Calculations on BaTiO3 (barium titanate) in Pm-3m with HSE06 yield a computed band gap of 3.35 eV. As measured, it has a band gap of 3.41 eV (thermal gap from high-temperature equilibrium conductivity (above 600 C), conductivity minimum vs PO2).

With HSE06@PBE, we obtain for a (010)-oriented Al3PAs2 surface in Cc (6.0 Å film) an electron affinity χ of 4.91 eV.

With PBE, we obtain for a (100) film of GaSn (about 11 Å thick, with Ge for the outermost Sn) a DOS within ~0.2 eV of EF of 0.488 states/eV per atom.

With PET-OMat-S (machine-learned potential), we obtain for niobium substituting for tantalum in Ti2TaAl5 in P4/mmm (1 in 4) a substitution energy E_sub of -0.26 eV.

Calculations on a neutral yttrium-site vacancy in Y2Sc3N5 in R-3m (30-atom cell) with LDA yield a largest on-site spin moment of 0.104 μ_B.

With LDA+SOC, we obtain for neutral silicon on the germanium site (next to 3 Si and 1 Sn) in SnSi2Ge3 in P3m1 (24-atom cell, from the pure elements) (remark: doubtful: it includes the strain energy of another functional's geometry) an E_f of 0.13 eV.

With HSE06@PBE, we obtain for a sheet of gamma-GaSe in R3m (1 layer) a computed minimum direct band gap of 2.959 eV. Experiment gives GaSe (R3m) a band gap of 3.5 eV (film, doped, 1 layer, 77 K, Scanning tunnelling spectroscopy).

Calculations on a neutral interstitial fluorine atom in Ca3Cu2O4Cl2 in I4/mmm (44-atom cell) with r2SCAN yield a largest atomic shift in the host crystal of 0.427 Å.

Calculations on a sheet of CdI2-type platinum dioxide (3 layers) with HSE06@PBE yield an IP of 8.09 eV.

With PET-OMat-S (machine-learned potential), we obtain for a (100)-oriented Ga4AlAs4Sb surface in Imm2 (6.2 Å film) a surface energy per unit area of 0.57 J/m².

Calculations on WMo6 in C2/m with PBE yield a lattice parameter a of 18.19 Å, a cell parameter along the b axis of 4.474 Å, a unit-cell edge length c of 2.742 Å, a crystallographic density Dx of 11.37 g/cm^3, a mean nearest-neighbour distance of 2.738 Å and a cell angle beta (conventional cell) of 95.80 degrees.

With PBE, we obtain for a (001)-oriented rock-salt niobium carbide surface (17.9 Å film) a DOS within ~0.2 eV of EF of 0.392 states/eV per atom.

With PBE, we obtain for O substituting for C (next to 3 Nb and 2 Ta) in TaNbC2 in P-6m2 (1 in 16) a substitution energy E_sub of -1.99 eV.

With PBEsol, we obtain for the (100) surface of ScYO3 in C2/m (11.6 Å film) a computed minimum direct band gap of 3.701 eV.

With PBE, we obtain for neutral magnesium on the germanium site in Mg2TiGeO6 in R3 (40-atom cell) a net magnetic moment of the simulation cell (spin only) of 2 μ_B and a largest on-site spin moment of 0.224 μ_B.

Calculations on the (101) surface of Ta2Si in I4/mcm (5.9 Å film) with LDA yield a computed band gap of 0.00 eV. In experiments on bulk Ta2Si (I4/mcm), the band gap is 0 eV (metallic, no gap).